Task: estimate the MACE-MPA-0 (machine-learned potential) result for CuO (cupric oxide) [P42/mmc, No. 131] ((001)-plane biaxial strain: +2%).
Answer: V/N 11.5 Å³/atom
Measurements on unstrained CuO (C2/c) find a volume of 9.85 Å³/atom (diffraction).

Q: What does DFT-PBE give for YBiSc2In2N6 [C2, No. 5] (pressurized to 2 GPa)?
A: The V/N is 13.4 Å³/atom.

Q: What does PBE+D3(BJ) give for AgBiSCl2 [Cmcm, No. 63]?
A: The V/N is 23.7 Å³/atom.
In experiments on it, the volume is 24.02 Å³/atom (diffraction).

Q: What does CHGNet 0.3.0 (machine-learned potential) give for intermetallic GaSn3 [Fm-3m, No. 225]?
A: The V/N is 25.6 Å³/atom.

Task: estimate the DFT-PBEsol result for Sn2GeC [Cm, No. 8].
Answer: V/N 18.7 Å³/atom

Q: What does DFT-PBEsol give for PbSiCSn [Cm, No. 8]?
A: The V/N is 20.7 Å³/atom.

Q: What does DFT (LDA) give for intermetallic TiTa3Co8 [P3m1, No. 156] (ε_[0001] = +0.75%, uniaxial)?
A: The V/N is 11.8 Å³/atom.

Task: estimate the DFT-PBE result for GeTiCSn [Pmm2, No. 25].
Answer: V/N 19.9 Å³/atom

Q: What does PET-OMat-S (machine-learned potential) give for intermetallic NiHg4 [Im-3m, No. 229]?
A: The V/N is 23.7 Å³/atom.

Task: estimate the MACE-MPA-0 (machine-learned potential) result for ordered Ta0.5Nb0.5N [C2/m, No. 12] ((001)-plane biaxial strain: -1.5%).
Answer: V/N 10.6 Å³/atom

Task: estimate the DFT-PBEsol result for Ge2Au2Te5 [P-3m1, No. 164] (P-3m1 atomic arrangement with 0% mixed pairs).
Answer: V/N 24.9 Å³/atom

Task: estimate the rSCAN result for RuAl (ruthenium aluminide) [P-6m2, No. 187].
Answer: V/N 13.9 Å³/atom
Measurements on RuAl (Pm-3m) find a volume of 13.39 Å³/atom (diffraction).

Q: What does DFT-PBE give for ordered ZnGeAs0.5P1.5 [C2, No. 5] (pressurized to 4.5 GPa)?
A: The V/N is 20.0 Å³/atom.

Q: What does DFT-PBEsol give for Ge2Si [I-4m2, No. 119] ((110)-plane biaxial strain: -1%)?
A: The V/N is 21.7 Å³/atom.

Q: What does DFT-PBE give for the cadmium zinc tin oxide CdZnSnO4 [Pmc21, No. 26] (pressurized to 8 GPa)?
A: The V/N is 11.7 Å³/atom.

Task: estimate the optB88-vdW result for NbSTe [P63mc, No. 186].
Answer: V/N 24.3 Å³/atom

Q: What does DFT-PBEsol give for the cadmium zinc sulfide Cd2ZnS3 [C2, No. 5]?
A: The V/N is 22.7 Å³/atom.

Q: What does SevenNet-l3i5 (machine-learned potential) give for intermetallic FeCoPdNi [Pmmm, No. 47] (ε_[010] = -3%, uniaxial)?
A: The V/N is 12.2 Å³/atom.

Q: What does DFT-PBEsol give for rocksalt lead telluride?
A: The V/N is 33.3 Å³/atom.
In the lab, it shows a volume of 33.90 Å³/atom (diffraction).

Q: What does PET-OMAD-S (machine-learned potential) give for HfSi3C4 [P3m1] (at 10 GPa)?
A: The V/N is 11.1 Å³/atom.

Task: estimate the DFT-PBE result for the hafnium niobium vanadium oxide HfNbV2O8 [P2, No. 3].
Answer: V/N 12.5 Å³/atom

Q: What does DFT (LDA) give for Ge2As2Te5 [P-3m1, No. 164] ((0001)-plane biaxial strain: -1.2%)?
A: The V/N is 25.6 Å³/atom.

Task: estimate the GFN1-xTB (tight binding) result for Si3Ge5 [Pmm2] (+1.5% biaxial strain in the (100) plane).
Answer: V/N 23.9 Å³/atom

Task: estimate the DFT (r2SCAN) result for Ni3S4 (trinickel tetrasulfide) [Fd-3m, No. 227].
Answer: V/N 14.8 Å³/atom
In experiments on it, the volume is 15.10 Å³/atom (diffraction).

Task: estimate the PBE+U result for EuNd2S4 [I-42d].
Answer: V/N 23.2 Å³/atom

Task: estimate the DFT-PBE result for gray As [R-3m].
Answer: V/N 22.6 Å³/atom
In experiments on it, the volume is 21.53 Å³/atom (diffraction).

Task: estimate the SCAN result for SnGe [P63mc] (+2.4% biaxial strain in the (11-20) plane).
Answer: V/N 29.8 Å³/atom

Q: What does r2SCAN+rVV10 give for intermetallic Ti2ZnSn [Pmmm, No. 47] (pressurized to 6 GPa)?
A: The V/N is 16.2 Å³/atom.

Q: What does DFT-PBE give for the indium copper oxide In3Cu5O4 [Pm, No. 6]?
A: The V/N is 17.5 Å³/atom.

Task: estimate the revPBE result for Na2CdGeO4 [Pmm2, No. 25].
Answer: V/N 12.4 Å³/atom

Q: What does GFN1-xTB (tight binding) give for the titanium vanadium nitride Ti4V3N7 [C2/m, No. 12] (ε_[100] = -1%, uniaxial)?
A: The V/N is 8.3 Å³/atom.

Task: estimate the MACE-MPA-0 (machine-learned potential) result for the barium lanthanum bismuth chloride BaLaBiCl8 [C2, No. 5].
Answer: V/N 27.1 Å³/atom